DFT results

At the PBEsol level, trigonal ordered Cd0.5Zn0.5O in P3m1, #156 (remark: without LO-TO splitting) shows a highest-frequency Γ mode without LO–TO splitting of 547 cm-1.
According to LDA, γ-FeSi2 (remark: without LO-TO splitting) has a highest-frequency Γ mode without LO–TO splitting of 333 cm-1.
According to r2SCAN, tetragonal Hf2N2O in I4/mmm, #139 (remark: without LO-TO splitting) has a highest-frequency Γ mode without LO–TO splitting of 819 cm-1.
At the r2SCAN level, tetragonal LaPb2PdZn in I-4m2, #119 (remark: without LO-TO splitting) shows a highest-frequency Γ mode without LO–TO splitting of 154 cm-1.
According to r2SCAN+rVV10, alpha-MoTe2 (at a pressure of 3 GPa) (remark: without LO-TO splitting) has a highest-frequency Γ mode without LO–TO splitting of 299 cm-1. Measurements on MoTe2 (P63/mmc) at ambient pressure find a highest zone-centre phonon of 290 cm⁻¹ (micro-Raman).
According to BEEF-vdW, rhombohedral ordered Sc0.5Al0.5N in R3m, #160 (ε_biax = +2% in the (0001) plane) (remark: without LO-TO splitting) has a highest-frequency Γ mode without LO–TO splitting of 662 cm-1.
According to PBEsol, trigonal Mg3Mn3Se4Te2 in P3m1, #156 (ε_biax = +3% in the (0001) plane) (remark: not the ground state; without LO-TO splitting) has a highest-frequency Γ mode without LO–TO splitting of 288 cm-1.
At the HSE06 level, tetragonal Al2Fe3Sn in P4/mmm, #123 (remark: doubtful; without LO-TO splitting) shows a highest-frequency Γ mode without LO–TO splitting of 296 cm-1.